Simulation summary

formula  space group  case  experiment  functional  volume [Å3/atom]
MoPt₂  Immm  -1.6% biaxial strain parallel to (100)  unstrained MoPt2 (Immm): volume 15.06 Å³/atom (diffraction)  OFR2  14.7
Al₅As₂Sb₃  Imm2  -  -  r2SCAN meta-GGA  26.7